Calculated properties

| crystal | space group | case | functional | remark | result | observed |
|---|---|---|---|---|---|---|
| SbTaF8 | Cmmm, no. 65 | - | PET-MAD-S 1.6+D3(BJ) (machine-learned potential) | - | formation energy -2.9 eV/atom | - |
| Sr5Cl2Br8 | P4/n | - | r2SCAN+rVV10 | - | volume 30 Å³/atom | - |
| TaMoSe2Te2 | P-6m2, no. 187 | under uniaxial strain of -1.2% in the [1-100] direction | rev-vdW-DF2 | - | volume 23 Å³/atom | - |
| SrZnOsO4 | I4mm, no. 107 | - | r2SCAN+SOC | - | N(E) within ~0.2 eV of EF 0.399 states/eV per atom | - |
| ordered InSe0.5S0.5 | - | ultrathin sheet, uniaxially strained in-plane by +4%, normal to a shortest lattice vector | DFT-PBEsol | - | IP 6.1 eV | - |
| Ag3VIrO5 | P1 | - | PBE+U | - | volume 14 Å³/atom | - |
| PdAu | P4/nmm, no. 129 | - | DFT (r2SCAN) | - | volume 16 Å³/atom | - |
| HfNF | P-1, no. 2 | (001) biaxial strain, ε = +2% | DFT-PBE | - | d_max from F to its first coordination shell 2.465 Å; relative change in the (001) interplanar spacing -1.348 % | - |
| InVO4 | Cmmm, no. 65 | under 15 GPa | MACE-MPA-0 (machine-learned potential) | - | volume 11 Å³/atom | InVO4 (Cmcm) at ambient pressure: volume = 13.53 Å³/atom (diffraction) |
| CrFe3O6 | R3 | +2% biaxial strain in the (0001) plane | DFT-PBE | - | magnetization M 0.2 μB per atom | - |
| GaB3N2P2 | Cm, no. 8 | - | revPBE+D3(BJ) | - | N(E) within ~0.2 eV of EF 0.160 states/eV per atom | - |
| BiRuO3 | R3c, no. 161 | under uniaxial strain of +0.75% in the [0001] direction | WC | - | N(E) within ~0.2 eV of EF 0.707 states/eV per atom | - |
| HfSn2GeO8 | Cmm2 | - | DFT (LDA) | - | volume 11 Å³/atom | - |
| BaS3 | P-421m, no. 113 | - | SCAN | doubtful: it includes the strain energy of another functional's geometry | formation energy -1.3 eV/atom | - |
| LiAgB2Si2 | P-3m1 | - | DFT-PBE | - | volume 14 Å³/atom | - |
| Ga2Al2NP3 | Pm, no. 6 | - | GFN1-xTB (tight binding) | - | volume 19 Å³/atom | - |
| rosiaite-type SrSb2O6 | - | - | PBE+D3(BJ) | doubtful | direction-averaged hole mass mh (harmonic mean) 3.928 mₑ | - |
| tetragonal perovskite SrHfO3 | - | - | WC | doubtful: it includes the strain energy of another functional's geometry | formation energy -3.4 eV/atom | SrHfO3 (Pnma): formation enthalpy = -426.26 kcal/mol (298 K) |
| PbCdSeTe | R3m, no. 160 | - | DFT-PBEsol | without LO-TO splitting | highest Γ-point phonon frequency 131 cm⁻¹ | - |
| ordered SnTe1.5S0.5 | Cm, no. 8 | (010) biaxial strain, ε = -3% | rev-vdW-DF2 | - | volume 29 Å³/atom | - |
| Na2SeO | P31m | - | SevenNet-0 (machine-learned potential) | without LO-TO splitting | highest Γ-point phonon frequency 594 cm⁻¹ | - |
| AuGaBr4 | C2/m, no. 12 | at the lattice parameters of AuInBr4 | DFT (r2SCAN) | - | calculated bandgap energy 0.6 eV | - |
| W3VS7Se | P3m1, no. 156 | (0001) biaxial strain, ε = +1.2% | PBE+D3(BJ) | - | magnetization M 0.1 μB per atom | - |
| Ba2Hf2N3F3 | P-4m2 | - | PET-MAD-S 1.6 (machine-learned potential) | - | volume 15 Å³/atom | - |